In the lab, SiO2 (amorphous) shows an electron mass of 0.5 m_e (film, tunnelling effective mass, thermally grown thin oxide, Fowler-Nordheim tunnelling). DFT (r2SCAN) gives α-quartz SiO2 in P3221 (-1.2% isotropic strain within the (0001) plane) an electron effective mass m* of 0.49 mₑ.
In experiments on CrSb (P63/mmc), the formation enthalpy is -6 kJ/mol (give or take 0.028, at 298 K, by direct synthesis calorimetry). DFT (r2SCAN) gives zinc-blende CrSb in F-43m (remark: doubtful: it includes the strain energy of another functional's geometry) an E_f of 0.35 eV per atom.
TPSS gives monoclinic HfWO4 in P21 (remark: doubtful: it includes the strain energy of another functional's geometry) an E_f of -2.54 eV per atom.
DFT (PBE) predicts that trigonal SnGeSi4 in P3m1 (remark: without LO-TO splitting) has an ω_max(Γ) of 457 1/cm.